formula; space group; system; experiment; method; remark; result
wurtzite CuH; -; (101̄0) in-plane biaxial strain of -1%; -; GW (G0W0@PBEsol); -; theoretical Eg 0.97 eV
AuNi₂Sn; Fm3̄m, #225; -; -; optB88-vdW; -; theoretical Eg 0.00 eV
wurtzite InAs; P63mc; -; InAs (F-43m): bulk modulus = 57.94 GPa; WC; -; bulk modulus K 56 GPa
AuSn2In2; C222; -; -; DFT-PBEsol; -; formation energy per atom -0.14 eV per atom
half-Heusler MgNiBi; F-43m; at 3 GPa; -; DFT-PBEsol; -; "DOS near EF (about ±0.2 eV) 0.459 states/eV per atom; average Fermi velocity 7.090 10⁵ m/s"
AsNb; I4₁md, #109; uniaxial strain ε = +3.6% along [001]; -; DFT-PBE; -; "strain energy 9.858 meV per atom; stress along the uniaxial loading direction (positive for tension) 5.085 GPa"
AlInP₂; P4̄m2, #115; uniaxial strain ε = -2% along [001]; -; DFT-PBEsol; -; volume per atom 22.6 Å³/atom
NiO; -; two-dimensional (2D) nanosheet, using the SnO cell parameters; -; DFT-PBEsol; -; magnetization M 0.34 μB/atom
PdNi; P-3m1; -; -; DFT-PBEsol; -; "vL (polycrystal) 5.157 km s⁻¹; transverse sound velocity vt of the polycrystalline aggregate 2.354 km s⁻¹; elastic Debye temperature θD 338.3 K"
GaMnPt₂; Fm3̄m, #225; using the Co₂MnGa cell parameters; -; DFT-PBEsol; -; "nearest-neighbor distance averaged over all atoms 2.449 Å; mean bond length between the Pt site and its 8 nearest neighbours 2.449 Å"
BiNi₂O₆V; Cmcm, #63; -; -; PBE+U; -; volume per atom 13.5 Å³/atom
Cs2SrV4O12; P4/mmm; +3% uniaxial strain along [001]; -; DFT (r2SCAN); -; CBM effective mass 2.44 m0
AuGaGe₂Sc₂; Pmm2, #25; -; -; vdW-DF; -; volume per atom 19.6 Å³/atom
Fe₂Mn; P3̄m1, #164; -; -; DFT (LDA); -; formation energy per atom -0.08 eV per atom
Si2GeN4; P21/m; -; -; DFT (r2SCAN); -; CBM effective mass 0.41 m0
CdZnTe2; R3m; at 2 GPa; -; DFT-PBE; -; volume per atom 31.3 Å³/atom
AlAsIn₂Sb₂; P3m1, #156; -; -; DFT (LDA); -; "Voigt–Reuss–Hill shear modulus 26.20 GPa; Hill-averaged Young's modulus 67.50 GPa; single-crystal elastic constant C11 92.49 GPa; single-crystal elastic constant C12 36.52 GPa; single-crystal elastic constant C13 29.86 GPa; single-crystal elastic constant C33 101.1 GPa"
AsCa₃O₈P; R3m, #160; -; -; DFT-PBEsol; -; "volumetric mass density 3.768 g/cc; nearest-neighbor distance averaged over all atoms 1.779 Å; cell parameter a 5.372 Å; c lattice constant 18.73 Å; mean bond length between the As site and its 4 nearest neighbours 1.699 Å"
Br₄FeNi; C2/m, #12; -; -; rev-vdW-DF2; -; magnetization M 1.00 μB/atom
AlCZr₂ MAX phase; -; (0001) in-plane biaxial strain of -1%; -; MACE-MPA-0 (machine-learned potential); -; "strain energy 2.878 meV per atom; average in-plane normal stress (+ tensile, − compressive) -2.720 GPa"
W2MoCrN4; Cm; -1.5% biaxial strain in the (100) plane; -; DFT-PBE; doubtful; "distance from Cr to its farthest first-shell neighbor 2.147 Å; relative change in the (100) interplanar spacing 0.886 %"
SSeW; -; two-dimensional (2D) nanosheet, +1.6% equibiaxial in-plane strain; -; DFT-PBEsol; doubtful; CBM depth below vacuum 4.23 eV
gamma-P3N5; Imm2; -1.2% uniaxial strain along [001]; P3N5 (amorphous): optical gap = 5.1 eV (film, approximate value); HSE06@PBE; -; theoretical Eg 4.17 eV
Si₂TaZr; Pmm2, #25; using the TiTaSi₂ cell parameters; -; AM05; -; "DOS near EF (about ±0.2 eV) 0.489 states/eV per atom; average Fermi velocity 5.843 10⁵ m/s"
Al₂AsSb; R3m, #160; -; -; PBE0; -; theoretical Eg 1.74 eV
Cl₂Cs₂F₄Si; I4/mmm, #139; (110) in-plane biaxial strain of +0.5%; -; DFT (r2SCAN); -; theoretical smallest valence-to-conduction band gap at the same k-point 6.192 eV
CuO₃Sr₂; Immm, #71; uniaxial strain ε = -0.75% along [010]; -; DFT-PBEsol; -; "DOS near EF (about ±0.2 eV) 0.118 states/eV per atom; strain energy 0.425 meV per atom; stress along the uniaxial loading direction (positive for tension) -1.434 GPa"
TaSe2; -; sheet, -0.75% uniaxial strain along a shortest lattice vector; -; DFT-PBEsol; -; lowest Γ-point phonon frequency excluding acoustic modes (imaginary reported as negative) 135.3 cm-1
Al₂NP; R3m, #160; uniaxial strain ε = +0.5% along [112̄0]; -; PBE+D3(BJ); -; volume per atom 14.9 Å³/atom
hcp Ru; P6₃/mmc, #194; (0001) in-plane biaxial strain of +0.5%; "unstrained Ru (P63/mmc): a = 2.704, c = 4.278 Å (powder, X-ray diffraction); unstrained Ru (hexagonal, P63/mmc): density = 12.45 g/cm³"; DFT-PBEsol; -; "cell parameter a 2.702 Å; c lattice constant 4.237 Å; volumetric mass density 12.53 g/cc; nearest-neighbor distance averaged over all atoms 2.631 Å; d_min(Ru–first shell) 2.631 Å; distance from Ru to its farthest first-shell neighbor 2.702 Å"
Se₄SnZr; P2/m, #10; (100) in-plane biaxial strain of +3%; -; PBE+D3(BJ); -; "cell parameter a 5.817 Å; b lattice parameter 3.883 Å; c lattice constant 6.912 Å; volumetric mass density 5.600 g/cc; nearest-neighbor distance averaged over all atoms 2.721 Å; d_min(Se–first shell) 2.703 Å"
GeO₄Sn; Cmmm, #65; -; -; mBJ; -; theoretical smallest valence-to-conduction band gap at the same k-point 2.561 eV